First-principles data

Crystal & Symmetry & Case & Functional & Remark & Result & expt. \\
\hline
orthorhombic Ru₂P & Pnma & +0.5% biaxial strain in the (001) plane & GGA-PBEsol & - & density of states within about 0.4 eV of the Fermi level 0.915 states/eV per atom; energy relative to the unstrained cell 0.858 meV/atom; mean in-plane stress, positive in tension 1.721 GPa & - \\
α-cristobalite SiO₂ & P4₁2₁2 & - & PET-OMat-S (machine-learned potential) & without LO-TO splitting & highest zone-center phonon frequency 1176 cm-1 & highest zone-centre phonon = 1196 cm⁻¹ (powder, infrared spectroscopy) \\
TiN & F-43m & - & GGA-PBEsol & - & bulk modulus 216 GPa & TiN (rock-salt, Fm-3m): bulk modulus = 318 GPa \\
hexagonal Mo₃InS₃ & P6₃/m & - & DFT-LDA & - & volume 18.5 Å³/atom & - \\